Experiment gives unstrained TiO2 (rutile, P42/mnm) a smallest direct gap of 3.2 eV.
Task: estimate the GGA-PBEsol result for TiO2 in P42/mnm (on the lattice of VO2).
Answer: calculated Eg (direct) 1.932 eV

Experimentally, GeBr4 (P21/c) at ambient pressure has a volume of 34.68 Å³/atom (93 K, diffraction).
Task: estimate the r²SCAN+D3(BJ) result for GeBr4 in P21/c (at 2 GPa).
Answer: volume per atom 29 A^3/atom

Q: What does GGA-PBE give for BaAg2ZrTe4 in Cmm2?
A: The volume per atom is 36 A^3/atom.

In the lab, unstrained Cu2O (Pn-3m) shows a band gap of 2.2 eV (0 K).
Task: estimate the GGA-PBEsol result for Cu2O in Pn-3m (-1.2% biaxial strain in the (001) plane).
Answer: calculated Eg (direct) 0.504 eV

Experiment gives unstrained FeP (Pnma) a volume of 11.80 Å³/atom (diffraction).
Task: estimate the r²SCAN result for MnP-type FeP in Pnma (+3% biaxial strain in the (010) plane).
Answer: volume per atom 12 A^3/atom

Task: estimate the PET-OMAD-S (machine-learned potential) result for Pb2SeTe in P4/mmm (+1.5% uniaxial strain along [110]) (remark: without LO-TO splitting).
Answer: highest optical phonon frequency at Γ 83 cm⁻¹

Q: What does PW91 give for GeSiO4 in Cmmm?
A: The volume per atom is 9 A^3/atom.

Task: estimate the GGA-PBE result for TiMoN2 in P-3m1 (on the lattice of WMoN2).
Answer: calculated band-gap energy 0.0 eV